First-principles data

Al2FeO4 spinel, ε_biax = +1.5% in the (001) plane by PBEsol → cell volume per atom 9.7 Å³ per atom; vs experiment: unstrained Al2FeO4 (Fd-3m): volume = 9.69 Å³/atom (diffraction)
MgPbSeTe (space group P3m1, No. 156), at 4.5 GPa by PBEsol → cell volume per atom 30.4 Å³ per atom
TiO2 (space group P42/nmc) by SevenNet-l3i5+D3(BJ) (machine-learned potential) (remark: doubtful: the cell is unstable against strain in DFT) → elastic tensor component C11 262.9 GPa, elastic tensor component C12 331.8 GPa, elastic tensor component C13 84.79 GPa, elastic tensor component C33 184.6 GPa, elastic tensor component C44 -143.6 GPa
pyrite-type CoSe2, +2% strain applied along the [111] axis by PBEsol → cell length a 5.754 Å, theoretical density 7.564 g/cc, average distance from each atom to its closest neighbor 2.370 Å, d_min(Se–first shell) 2.361 Å, first-shell Se bond distance (max.) 2.601 Å, mean transverse normal strain -0.524 %; vs experiment: unstrained CoSe2 (Pa-3): a = 5.859 Å; unstrained CoSe2 (trogtalite, Pa-3): density = 7.12 g/cm³ (calculated from X-ray cell)
MoNTa (space group R3m, No. 160) by LDA → near-Fermi-level density of states (DOS, window half-width ≈ 0.2 eV) 0.577 states/eV per atom, Fermi-surface average of vF 4.201 10⁵ m/s
bct C (space group I4/mmm) by r²SCAN → G_VRH 443.1 GPa, Hill-averaged Young's modulus 981.6 GPa, elastic tensor component C11 972.2 GPa, elastic tensor component C12 177.2 GPa, elastic tensor component C13 53.51 GPa; vs experiment: C (diamond, Fd-3m): shear modulus = 532.6 GPa (single crystal, GHz-ultrasonic interferometry), Young's modulus = 1000 GPa (type IIa)
C6NbSi5 (space group P3m1, No. 156), in the GeSi5C6 lattice by PBE → near-Fermi-level density of states (DOS, window half-width ≈ 0.4 eV) 0.192 states/eV per atom
Co2Zr (space group Fd-3m, No. 227) by EAM (force field) → longitudinal wave velocity of the polycrystalline aggregate 5.451 km s⁻¹, polycrystalline transverse sound velocity 2.771 km s⁻¹, Debye temperature derived from elastic moduli 384.7 K; vs experiment: Debye temperature = 420 K (from elastic constants)
Se (space group P3_121, No. 152), +0.5% strain applied along the [0001] axis by MACE-MPA-0+D3(BJ) (machine-learned potential) (remark: doubtful: it relaxed to a cell whose proportions differ from the given one's by over 8%) → cell volume per atom 28.7 Å³ per atom; vs experiment: unstrained Se (P3121): volume = 26.10 Å³/atom (diffraction)
Mo2TaW2 (space group Fmm2, No. 42), applied [001]–[100] shear of +0.75% by PBE → computed band-gap energy 0.00 eV
TaVSe5 (space group I4mm), at 2 GPa by PBE+SOC → near-Fermi-level density of states (DOS, window half-width ≈ 0.2 eV) 0.641 states/eV per atom
Ge4SSe2Te (space group Pm, No. 6) by SCAN (remark: doubtful: it includes the strain energy of another functional's geometry) → formation energy from the elements -0.14 eV per atom
Sn2TeSe (space group Pmc21) by PET-OMAD-S (machine-learned potential) (remark: doubtful: it includes the strain energy of another functional's geometry) → formation energy from the elements -0.34 eV per atom
24R-SiC (space group R3m), -3% biaxial strain in the (0001) plane by PBEsol → computed band-gap energy 1.40 eV; vs experiment: unstrained SiC (24R, R3m): band gap = 2.73 eV
AlMgO4Sc (space group R3m, No. 160), ε_biax = +1.5% in the (0001) plane by PBE → computed Eg^dir 4.141 eV
HgZnS2 (space group P3m1), at 2 GPa by PBEsol → frequency of the lowest Γ-point optical mode (negative values denote imaginary frequencies) 32.07 1/cm
rutile O2Ta by PBEsol → theoretical density 10.09 g/cc, average distance from each atom to its closest neighbor 2.008 Å, cell length a 4.955 Å, unit-cell parameter c 2.854 Å, mean distance between the tantalum site and the 6 closest atoms 2.047 Å; vs experiment: density = 10 g/cm³ (tetragonal, 298 K), a = 4.709, c = 3.065 Å (tetragonal)
Ga3PAs2 (space group Cc), +1.5% biaxial strain in the (010) plane by LDA → effective mass of electrons 0.04 m0
GeS4Sb2 (space group R3m, No. 160) by r2SCAN+rVV10 (remark: doubtful: the gap is so narrow that the bands may be inverted) → effective mass of electrons 0.28 m0
Fe2MnNi5Pt4 (space group Pmm2, No. 25), -1.5% strain applied along the [100] axis by PET-OMat-S (machine-learned potential) → cell volume per atom 12.7 Å³ per atom
Cd2SeTe (space group Cm, No. 8), ε_biax = +2% in the (001) plane by PBEsol → cell volume per atom 31.8 Å³ per atom
B2 RuSc, +1.5% strain applied along the [110] axis by SevenNet-l3i5 (machine-learned potential) → cell volume per atom 16.7 Å³ per atom; vs experiment: unstrained RuSc (Pm-3m): volume = 16.43 Å³/atom (diffraction)
CoIrNbNi (space group Pmmm, No. 47) by TPSS → near-Fermi-level density of states (DOS, window half-width ≈ 0.2 eV) 0.506 states/eV per atom, Fermi-surface average of vF 3.300 10⁵ m/s, degree of spin polarisation around EF -56.23 %, largest local spin magnetic moment μ_spin 0.707 μB
Sr2TiRuO6 (space group P4/mmm) by r²SCAN → near-Fermi-level density of states (DOS, window half-width ≈ 0.2 eV) 0.340 states/eV per atom
SiSn3 (space group P3m1, No. 156) by GFN1-xTB (tight binding) → cell volume per atom 30.7 Å³ per atom
NbMn2Al (space group Fm-3m), spins alternating (110) planes by WC (remark: doubtful: it includes the strain energy of another functional's geometry) → E − EFM (FM-initialized reference) 57.89 meV per Mn atom
2H beta-GaSe by HSE06 → computed band-gap energy 1.76 eV; vs experiment: band gap = 2.0 eV
OSSr2 (space group P4/mmm, No. 123) by vdW-DF-C09 → computed band-gap energy 2.09 eV
B2CNi2Y (space group I4/mmm, No. 139), under biaxial strain of +2% in the (001) plane, other dimensions fixed by vdW-DF-cx → near-Fermi-level density of states (DOS, window half-width ≈ 0.2 eV) 0.479 states/eV per atom, energy relative to the unstrained structure 11.73 meV/atom, avg. in-plane stress (+ = tension) 7.937 GPa
Nb2TaTi (space group Pmmm, No. 47) by LAK (remark: doubtful: it includes the strain energy of another functional's geometry) → formation energy from the elements 0.12 eV per atom
Cu2LuSi2 (space group I4/mmm, No. 139) by PBEsol → computed band-gap energy 0.00 eV; vs experiment: band gap = 0 eV (a metal, no gap)
KNaZn2F6 (space group Fm-3m), at 9 GPa by WC → computed band-gap energy 3.58 eV